Calculated properties

ordered Ge0.125Si0.875C (P3m1) was studied in r²SCAN (remark: without LO-TO splitting), where its highest phonon wavenumber at q = 0 (without LO–TO splitting) equals 954 cm^-1.
Within LDA, Sc5InN6 (Cmmm) (remark: doubtful: it includes the strain energy of another functional's geometry) is found to have a formation energy from the elements of -1.91 eV per atom.
Within GGA-PBEsol, PdTe2 (P-3m1) (+1% uniaxial strain along [1-100]) is found to have a D(E) averaged from about 0.2 eV below to about 0.2 eV above EF of 0.492 states/eV per atom, a ΔE vs. the undeformed cell of 0.497 meV per atom and a σ_uniaxial (tensile > 0) of 0.723 GPa.
Within PET-OMat-S+D3(BJ) (machine-learned potential), C (Fd-3m) (+1.5% biaxial strain in the (111) plane) is found to have an atomic volume of 5.8 A^3/atom. As measured, unstrained C (Fd-3m) has a volume of 5.67 Å³/atom (293 K, diffraction).